Crystal  Symmetry  expt.  Method  ρ(300 K) [μΩ-cm]
rock salt lutetium monosulfide  #225  -  DFT (r2SCAN)  26.7
HfTi2Os3  P4/mmm  -  DFT-PBEsol  4.5
ZrGa3  Pm-3m  -  DFT-PBEsol  12.4
ordered NbAs₀.₅P₀.₅  #187  -  DFT-PBEsol  23.3
vanadium aluminium carbide MAX phase  -  resistivity = 25 μΩ cm (211 MAX phase, 300 K)  DFT (r2SCAN)  18.5
CdI2-type titanium(IV) telluride  -  resistivity = 439 μΩ cm (single crystal, 295 K)  DFT-PBEsol  42.3
YMg2Cd  F-43m  -  DFT (r2SCAN)  13.9
ScCd₃  #194  -  DFT (r2SCAN)  18.9
D022 titanium trialuminide  -  TiAl3 (I4/mmm): resistivity = 20 μΩ cm (film, approximate value)  DFT (r2SCAN)  9.6
Pd2HgZn  P4/mmm  -  DFT-PBEsol  4.2
LaCoSi₃  #107  -  DFT (r2SCAN)  27.6
YAl2Ge2  P-3m1  -  DFT-PBEsol  16.6
NaAuZn  #129  -  DFT-PBEsol  18.0
Ti₃N₂H  #164  -  DFT (r2SCAN)  72.5
Sn₄As₃  #166  resistivity = 34 μΩ cm (single crystal, in the basal plane, 300 K, four-probe)  DFT (r2SCAN)  22.1
Pd4Be3Al  P4/mmm  -  DFT (r2SCAN)  9.2
Lu₂RhIr  #225  -  DFT (r2SCAN)  4.3
Ca2NiRhH6  Fm-3m  -  DFT (r2SCAN)  3.2
Ac₂Ni₂Cl  #187  -  DFT-PBEsol  68.5
LaSn  Cmcm  -  DFT-PBEsol  50.9
Li₂CuAl  #216  -  DFT-PBEsol  6.2
CaAl₄  #139  -  DFT (r2SCAN)  23.2
BaTl₂  #194  -  DFT (r2SCAN)  42.3
TaSi  P213  -  DFT-PBEsol  19.9
rock salt yttrium monoarsenide  #225  -  DFT-PBEsol  20.8
Ti₂W₄Tc  #139  -  DFT-PBEsol  8.1
LaPtGe  I41md  -  DFT (r2SCAN)  120.3
HoScB₄  #191  -  DFT (r2SCAN)  12.5
BaPdSn₃  #107  -  DFT (r2SCAN)  19.8
Ba2CuRhN2  Pmmm  -  DFT (r2SCAN)  14.6
ThGe2  Cmmm  -  DFT-PBEsol  40.5
SrPdP  #187  -  DFT-PBEsol  21.7